cementite (Fe₃C), +2% [001] uniaxial strain by LDA => net magnetic moment μ 1.48 Bohr magnetons per atom; vs experiment: unstrained Fe3C (cementite, Pnma): saturation moment per atom 1.2 μB (291 K, average per Fe atom at 18 C)
Li2FeP2S6 (P312), +0.5% biaxial strain in the (0001) plane by PBE => calculated E_gap 0.00 eV
LiAuTe (Fddd) by PBE => cell length a 10.15 Å, unit-cell parameter b 10.79 Å, lattice parameter c 11.81 Å, crystal density 6.810 g/cc, avg. NN distance rNN 2.695 Å, distance from tellurium to the closest atom in its first coordination shell 2.606 Å
Ge₂Bi₂Te₅ (R3m, no. 160), biaxial ε∥ = +0.75%, (0001) plane by rev-vdW-DF2 => mean atomic volume 32.1 Å^3/atom
ordered PbSn₀.₅Ge₀.₅ (P4̄m2, no. 115) by MACE-MPA-0 (machine-learned potential) => elastic stiffness c44 8.98 GPa, ν (Hill average) 0.376, longitudinal sound velocity vl (polycrystalline) 2.359 km s⁻¹, polycrystalline transverse sound velocity 1.051 km s⁻¹, θD from elastic constants 107.4 K
In₅GaSe₆, two-dimensional structure, in-plane strain: +2.4%, biaxial by rVV10 => ionization energy 5.92 eV
TiTa (Cmmm) by PBE => mean atomic volume 17.7 Å^3/atom
CdZnSeTe (P3m1), +0.8% uniaxial strain along [11-20] by PET-OMAD-S (machine-learned potential) => mean atomic volume 28.2 Å^3/atom
ordered Ta₀.₅Nb₀.₅P (Imm2, no. 44), +3% biaxial strain in (100), no Poisson relaxation by WC => strain energy 37.71 meV/atom, mean in-plane normal stress in the tension-positive convention 12.10 GPa
AgHgSbS₃ (Cc, no. 9), cell parameters taken from AgHgAsS₃ by HSE06@PBE => calculated E_gap 1.73 eV
Nb₂TiVS₈ (C2/m, no. 12) by PBEsol => enthalpy of formation -1.00 eV/atom
SnSSe, two-dimensional structure by LDA (remark: without LO-TO splitting) => highest phonon wavenumber at q = 0 (without LO–TO splitting) 334 cm⁻¹
C54 NbSi₂ by PBE => mean density of states in a window of roughly ±0.2 eV centred on EF 0.323 states/eV per atom
InGa2AlSe4 (P3m1) by LDA (remark: doubtful: it includes the strain energy of another functional's geometry) => enthalpy of formation -0.55 eV/atom
LaPd₃ (Pm3̄m, no. 221), cell parameters taken from ScPd₃ by PBE => min. optical phonon freq. at Γ (imag. as negative) 136.5 cm⁻¹
ordered W₀.₇₅Mo₀.₂₅O₃ (R3̄, no. 148) by PET-OMAD-S (machine-learned potential) => min. optical phonon freq. at Γ (imag. as negative) -236.5 cm⁻¹
RuOCl₂, two-dimensional structure, in-plane strain: -1%, biaxial by PBE => min. optical phonon freq. at Γ (imag. as negative) 131.9 cm⁻¹
ordered NbW₀.₅Mo₀.₅ (Pmm2, no. 25), under 4 GPa by PBE => mean atomic volume 16.6 Å^3/atom
VPtTe₄ (P2/m, no. 10) by PBEsol => mean atomic volume 24.9 Å^3/atom
ordered Hf₀.₅Zr₀.₅N (P6̄m2, no. 187), +0.8% [11̄00] uniaxial strain by PBEsol (remark: doubtful) => average electron speed at the Fermi level 4.751 10⁵ m/s
InAlSb2 (Amm2) by r²SCAN => mean density of states in a window of roughly ±0.2 eV centred on EF 0.419 states/eV per atom
MnIr₃ (Cmcm, no. 63), biaxial ε∥ = +2%, (001) plane by PBE => net magnetic moment μ 0.00 Bohr magnetons per atom
FeIr₂Ni₄Ge (P4/mmm, no. 123), biaxial ε∥ = -0.5%, (100) plane by PBE => lattice parameter c 3.743 Å, crystal density 12.58 g/cc, avg. NN distance rNN 2.528 Å, distance from iron to the closest atom in its first coordination shell 2.556 Å, longest Fe–neighbour distance in the first coordination sphere 2.579 Å, perpendicular strain ε⊥ along the (100) normal 0.379 %
PbGe (F-43m), at 4 GPa by PET-OMat-S (machine-learned potential) => mean atomic volume 30.6 Å^3/atom
Na4RuIrO6 (C2), at 2 GPa by PBEsol => mean atomic volume 11.0 Å^3/atom
Mn₃SnN (R3̄m, no. 166), biaxial ε∥ = +1.5%, (0001) plane by WC => net magnetic moment μ 0.00 Bohr magnetons per atom; vs experiment: unstrained Mn3SnN (perovskite, Pm-3m): saturation moment per atom 0.396 μB (ferromagnetic, per Mn atom)
ZrCo₂ (Fd3̄m, no. 227) by r²SCAN => mean atomic volume 13.3 Å^3/atom; vs experiment: volume 13.89 Å³/atom (diffraction)
MoSTe (R3m, no. 160), under 2 GPa by PBE+D3(BJ) => cell length a 3.303 Å, lattice parameter c 18.57 Å, crystal density 7.259 g/cc, avg. NN distance rNN 2.507 Å
Ni3Ag3Sn2 (P-4m2) by PBE => mean atomic volume 16.0 Å^3/atom
SnSiC2 (P-4m2), +0.5% biaxial strain in the (100) plane by PBEsol => strain energy 0.774 meV/atom, mean in-plane normal stress in the tension-positive convention 2.025 GPa
Ta₂W₂CN (P2/m, no. 10), -1.5% [100] uniaxial strain by r²SCAN => longest Ta–neighbour distance in the first coordination sphere 2.150 Å, average strain perpendicular to the loading direction 0.588 %
HgZnIn₄O₈ (F4̄3m, no. 216) by HSE06@PBE => calculated lowest direct band-gap energy E_dir 1.917 eV